DFT results

triclinic Ga2Al5As7 in P1, zinc substituting for gallium (ZnGa), site fraction 1/4 / DFT-PBEsol / substitution energy: 0.89 eV
SrZrO3 in Pnma, (100) surface, 11.6 Å film / DFT-r2SCAN (remark: doubtful: it includes the strain energy of another functional's geometry) / surface energy: 1.34 J/m²
orthorhombic W2SSe3 in Pmn2_1, neutral missing selenium atom (VSe) (site 3 of 3), 24-atom host supercell / DFT-HSE06 (remark: doubtful: the step to a band edge, which was taken from another method's bands, may not hold here) / computed widest gap near the Fermi level: 1.143 eV / computed gap between filled and empty levels: 1.143 eV
In6AlBN2P6 in Imm2 / DFT-PBE (remark: doubtful) / elastic Debye temperature: 354.0 K
In6Se5S in Cm / r²SCAN+rVV10 / mean electron effective mass: 0.12 electron masses
MgCu2-type SrPt2, tantalum substituting for strontium (TaSr), site fraction 1/8 / PET-OMat-S (machine-learned potential) / substitution energy: 3.22 eV
rhombohedral SbI3 in R-3, free-standing 2D crystal, 2-layer / r²SCAN+D3(BJ) (remark: doubtful) / hole mass (harmonic mean over directions): 2.471 m_e
monoclinic ZrTiS4 (010) in P2_1/m, d_slab = 5.5 Å / DFT-PBEsol / mean distance to the nearest neighbour: 2.333 Å / distance between the film's outermost nuclei: 6.479 Å / shortest distance between two atoms: 2.208 Å
ZnAuGe2 in Pmn21, (010) surface, 13.0 Å film / DFT (LDA) / density of states within about 0.2 eV of the Fermi level: 0.333 states/eV per atom
Cd3Se2Te in Cmc21, Sb substituting for Se, 1 in 12 / DFT-PBEsol (remark: doubtful) / net spin moment of the cell: 0.500 μB / largest spin moment on one atom: 0.085 μB
trigonal CdZn5S5Se in P3m1, neutral missing sulfur atom (VS) (site 5 of 5), 36-atom host supercell, chemical potentials taken from the elemental phases / DFT-PBE / formation energy: 1.86 eV
CsI, film, in (001) orientation,, ~12 Å thick, outermost Cs replaced by Rb / DFT-r2SCAN / ionization potential: 5.83 eV
orthorhombic TiTaSi4 in F222, neutral missing tantalum atom (VTa), 48-atom host supercell / DFT-PBEsol / density of states within about 0.4 eV of the Fermi level: 0.307 states/eV per atom
Cs2PtBr6, (110) film, about 8 Å thick / WC / ionization potential: 6.36 eV
tetragonal SeS in P4/mmm / PW91 / density of states within about 0.4 eV of the Fermi level: 0.489 states/eV per atom
cubic VNiP (110) in F-43m, d_slab = 9.5 Å / DFT-PBEsol / mean distance to the nearest neighbour: 2.275 Å / distance between the film's outermost nuclei: 7.660 Å / shortest distance between two atoms: 2.212 Å
WSSe in P-3m1, sheet, 2 layers / LDA (VWN) / computed smallest direct gap: 1.773 eV [experimental value: WSSe (alloy, P63/mmc): optical gap 1.77 eV (1 layer, micro-photoluminescence peak)]
rhombohedral BiSbSe2Te in R3m / PBE+D3(BJ) / formation energy: -0.25 eV per atom
IrRhAl4 in I4/mmm, neutral N interstitial, 24-atom cell, from the pure elements / PET-OMat-S (machine-learned potential) / formation energy: -0.98 eV
trigonal Mg5ZnO6 (10-10) in P31m, d_slab = 14.9 Å / rigid-ion Morse (force field) / surface energy: 1.28 J/m²
trigonal CdZnSeTe in P3m1, bismuth substituting for cadmium (BiCd) (next to 4 Te), site fraction 1/8 / DFT-PBEsol / lattice constant a: 4.272 Å / lattice constant c: 14.36 Å / mean distance from the doped site to its 4 nearest neighbours: 2.999 Å / change in volume per atom: 1.814 %
Hf4ZrN5 in Immm / DFT-r2SCAN / lattice constant a: 3.199 Å / lattice constant b: 4.527 Å / lattice constant c: 16.02 Å / density: 12.53 g/cm³ / mean distance to the nearest neighbour: 2.244 Å / mean distance from N to its 6 nearest neighbours: 2.264 Å
trigonal AlGaN2 (11-20) in P3m1, d_slab = 9.4 Å / DFT-PBE (remark: doubtful: it includes the strain energy of another functional's geometry) / surface energy: 2.01 J/m²
rhombohedral Ga3Al2Sb5 (11-20) in R3m, d_slab = 4.4 Å / DFT-PBE / electron affinity: 3.80 eV